DFT results

| Compound | Symmetry | System | observed | Method | Remark | Result |
|---|---|---|---|---|---|---|
| Ga2AlN3 | P6_3mc | Pb_Ga (site 1 of 2), 1 out of 12 | - | DFT (PBE) | - | a 3.219 Å; c-axis length 15.73 Å; avg. dopant–NN distance (4 neighbors) 2.280 Å; relative change in mean atomic volume 3.300 % |
| Ti2TaWN4 | P3m1 | - | - | WC | - | density of states N(E) averaged over approximately EF ± 0.4 eV 0.401 states/eV per atom |
| Ni3Sb | Pmmn | (100) surface, 6.4 Å film | - | vdW-DF2 | - | E_vac − EF 4.51 eV |
| cubic Mg2Ge | - | (111) surface, slab thickness = 14.7 Å | - | WC | doubtful: it includes the strain energy of another functional's geometry | surface energy σ 0.64 J/m^2 |
| WMoS4 | P-3m1 | - | WMoS4 (alloy, P63/mmc): band gap 1.4 eV (photoluminescence at ambient conditions) | GFN1-xTB (tight binding) | doubtful: it relaxed to a cell whose proportions differ from the given one's by over 8% | theoretical widest band gap in the vicinity of the Fermi level 0.711 eV; theoretical HOMO-LUMO gap 0.711 eV |
| Li2BaSrF6 | P4/mmm | - | - | DFT (PBE) | doubtful: it includes the strain energy of another functional's geometry | heat of formation -3.43 eV/atom |
| Ta2Se | P4/nmm | Hf_Ta (8-fold site), 1 out of 16 | - | PBE+D3(BJ) | - | ΔE_sub -1.10 eV |
| MoTe4Br | P-1 | 2D sheet, thickness of 2 layers | - | vdW-DF-cx | - | ionisation energy 4.99 eV |
| nickeline (NiAs) | P6_3/mmc | - | - | DFT (PBEsol) | - | density of states N(E) averaged over approximately EF ± 0.4 eV 0.565 states/eV per atom |
| PbMgSeTe | R3m | (11-20) surface, 8.5 Å film | - | PET-MAD-S 1.6 (machine-learned potential) | - | surface energy σ 0.30 J/m^2 |
| Ta2WMoS8 | Pmm2 | neutral V_Ta (site 2 of 2), 24-atom supercell, referenced to the pure elements | - | r2SCAN+D3(BJ) | - | ΔEf 6.98 eV |
| AlB3P4 | P-43m | - | - | DFT (LDA) | - | mass density 2.836 g/cm3; average nearest-neighbor distance 2.037 Å; a 4.752 Å; average distance d_avg from B to the 4 nearest atoms 2.011 Å; average distance d_avg from Al to the 4 nearest atoms 2.213 Å |